Simulation summary

When Mg2Cd2CoCu3 in P4/mmm (2 + 2 superlattice) is calculated with r2SCAN-L (remark: doubtful: differences from other cells or methods may come from unequal k-meshes, smearings or other settings), the net moment is 0.16 μB/atom.

We ran DFT-PBEsol on AuNi₃ in C2/m and found that its net moment is 0.40 μB/atom. Experimentally, Ni0.75Au0.25 (alloy, Fm-3m) has a saturation moment per atom of 0.32 μB (quenched solid solution, from saturation magnetisation extrapolated to 0 K).

We ran v2-sregTM on VNbSe₄ in R3m (1 + 1 superlattice) and found that its net moment is 0.15 μB/atom.

When a sheet of MnSeTe (two layers, parallel, Se over Mn) is calculated with rVV10, the net moment is 0.98 μB/atom.

We ran DFT (r2SCAN) on Cu₂Co in Cmcm and found that its net moment is 0.61 μB/atom.

When MnFeNi4Si2 in P4/mmm is calculated with vdW-DF-cx, the net moment is 0.80 μB/atom.

When Ni₄Pt in I4/m is calculated with DFT (r2SCAN), the net moment is 0.68 μB/atom.

When Ga₂Al₂Co₂Mn in P4/mmm (2 + 2 superlattice) is calculated with DFT-PBEsol, the net moment is 0.23 μB/atom.

When Co4Fe2AlGa in P4/mmm (1 + 1 superlattice) is calculated with DFT (LDA), the net moment is 1.21 μB/atom.

We ran DFT-PBEsol on Co₄Y₂SiGe in Amm2 (1 + 1 superlattice) and found that its net moment is 0.05 μB/atom.

We ran DFT-PBEsol on Zn₄Rh₃Ru₃Cr₂ in Pmmm (2 + 2 superlattice) (remark: doubtful) and found that its net moment is 0.22 μB/atom.

We ran OFR2 on AuCuNi₄ in P-3m1 (2 + 2 superlattice) and found that its net moment is 0.37 μB/atom.

When CoIr₂Fe in P4/mmm is calculated with r2SCAN+rVV10, the net moment is 1.48 μB/atom.

When GaCoMn₂ in F-43m is calculated with LAK (remark: doubtful: the run may have ended in a false, metastable or unconverged electronic or spin state), the net moment is 2.06 μB/atom. In experiments on it, the saturation moment per atom is 0.5125 μB (polycrystal, 5 K, SQUID VSM magnetisation).

When ZnAuPtNi in P4/mmm (1 + 1 superlattice) is calculated with AM05, the net moment is 0.08 μB/atom.

When Pt₃Fe₃Ti₂ in Pmmm is calculated with v2-sregTM (remark: doubtful), the net moment is 0.70 μB/atom.

We ran DFT-PBEsol on AlFe₂Ti in P4/mmm and found that its net moment is 0.13 μB/atom. Experimentally, AlFe2Ti (phase not stated) has a saturation moment per atom of 0.0275 μB (4.2 K).

When UAsS in P4/nmm is calculated with hybrid DFT (HSE06), the net moment is 0.90 μB/atom. As measured, it has a saturation moment per atom of 0.39 μB (4.2 K, spontaneous moment from easy-axis magnetisation).

We ran PBEsol+SOC on TmNaS₂ in R-3m and found that its net moment is 0.44 μB/atom.

When dimanganese nitride in Pnnm is calculated with DFT-PBEsol, the net moment is 1.19 μB/atom.

We ran hybrid DFT (HSE06) on cobalt fluoride in P4₂/mnm and found that its net moment is 1.00 μB/atom.

We ran DFT-PBEsol on NiPd₄Fe₃ in I4/mmm and found that its net moment is 1.37 μB/atom.

When Ni₂Mn₂Pt in P4/m (1 + 1 superlattice) is calculated with PBEsol+SOC, the net moment is 1.69 μB/atom.

We ran DFT (r2SCAN) on EuRbO₂ in R-3m and found that its net moment is 1.50 μB/atom.

When Ir₇Ni₂CoFe₂ in Cmmm (1 + 1 superlattice) is calculated with hybrid DFT (HSE06), the net moment is 0.97 μB/atom.

We ran DFT-PBEsol on InCoMn₂ in F-43m (remark: not the ground state) and found that its net moment is 1.93 μB/atom. Experiment gives it a saturation moment per atom of 0.475 μB (polycrystal, 5 K, SQUID).

We ran DFT-PBEsol on Ni₆PtMn in P4/mmm (2 + 2 superlattice) and found that its net moment is 0.86 μB/atom.

When SnInMnMo₃C₂ in P3m1 (2 + 2 superlattice) is calculated with DFT-PBEsol (remark: doubtful), the net moment is 0.18 μB/atom.

When ErGdB₃C₂ in Amm2 (1 + 1 superlattice) is calculated with mBEEF, the net moment is 1.47 μB/atom.

We ran DFT-PBEsol on D03 GaFe₃ in Fm-3m and found that its net moment is 1.47 μB/atom.

We ran DFT (LDA) on CuCo₂Ru₃ in P3m1 and found that its net moment is 0.49 μB/atom.

When Au₃Mo in I4/mmm is calculated with r2SCAN-L, the net moment is 0.29 μB/atom.